Q: What does DFT-HSE06 give for AgTiF6 in P-1?
A: The formation energy from the elements is -2.67 eV per atom.

Task: estimate the a photodiode's simulation (drift-diffusion, with HSE06's gap and AMSET on r2SCAN's bands) result for ordered Ga₀.₇₅Al₀.₂₅N in P3m1, no. 156 (wavelength: 670, thickness: 2500, diameter: 30, bias: 5, gap: HSE06, bands: semilocal).
Answer: QE at 670 nm 0.00 % and product of 3 dB bandwidth and QE 0.00 GHz

Task: estimate the Eliashberg theory (on r2SCAN's linear response, with PBEsol's spin-orbit correction) result for PtSbSe in P2₁3, no. 198.
Answer: Sommerfeld constant from r2SCAN with any spin-orbit coupling correction included 5.73 mJ/(mol K²), anisotropic Migdal–Eliashberg critical temperature T_c (r²SCAN, SOC-corrected where applicable) 1.7 K, λ_ep (r2SCAN, with any SOC correction) 0.55, r2SCAN-based isotropic Migdal–Eliashberg critical temperature corrected for spin-orbit interaction where applicable 1.5 K, clean-limit λ_L (r2SCAN, SOC-corrected where applicable) 77 nm and clean-limit coherence length (r2SCAN, with any SOC correction) 245 nm

Task: estimate the DFT-r2SCAN result for Zn₄MgY in P6/mmm, no. 191.
Answer: bulk modulus K 73 GPa

Task: estimate the DFT-r2SCAN result for Pd₅La₃ in Cmcm, no. 63.
Answer: intrinsic (phonon-limited) resistivity along the easy transport direction at room temperature 62.87 μΩ·cm, ratio of the resistivity along the least conductive direction to that along the most conductive 1.07, phonon contribution to the resistivity at 77 K (Ziman formula, r2SCAN meta-GGA) 14.75 μΩ·cm, r2SCAN phonon-limited TCR at room temperature 0.339 % per K, τ_Drude (300 K, r2SCAN) 9.5 fs and intraband plasma energy at the r2SCAN level 2.83 eV

Q: What does r2SCAN+U+rVV10 give for Li₃As in P6₃/mmc, no. 194?
A: The cell volume per atom is 15.8 Å³ per atom.
When Li3As (P63/mmc) is measured, the volume is 16.27 Å³/atom (diffraction).

Q: What does DFT-r2SCAN give for the (0001) surface of NbVInC in P-3m1?
A: The specific surface energy is 1.82 J/m2.

Q: What does DFT-HSE06 give for CaF2 in Pnma?
A: The theoretical direct band gap is 10.02 eV.
Experiment gives CaF2 (Fm-3m) a smallest direct gap of 12.1 eV (far-UV reflectance).

Q: What does DFT-r2SCAN give for In₂F₃ in C2/m, no. 12?
A: The formation energy from the elements is -2.25 eV per atom.

Q: What does DFT-r2SCAN give for Nb₃P in P4₂/n, no. 86?
A: The energy width of the hyperbolic regime is 0.00 eV, the chroma C* is 2, the CIELAB L* is 80, the a* is 0.00, the b* is 2.2 and the minimum ħω_p over polarizations is 1.99 eV.

Task: estimate the DFT-r2SCAN result for Al₄FeSc₂Si₂ in I4/mmm, no. 139.
Answer: formation energy from the elements -0.48 eV per atom

Task: estimate the DFT-r2SCAN result for ullmannite-type NiSbSe.
Answer: density 7.57 g/cm3, decomposition energy (negative if stable) -15 meV atom⁻¹, atomization energy per atom 3.54 eV per atom and total density of states (TDOS) at E_F 0.46 per eV per atom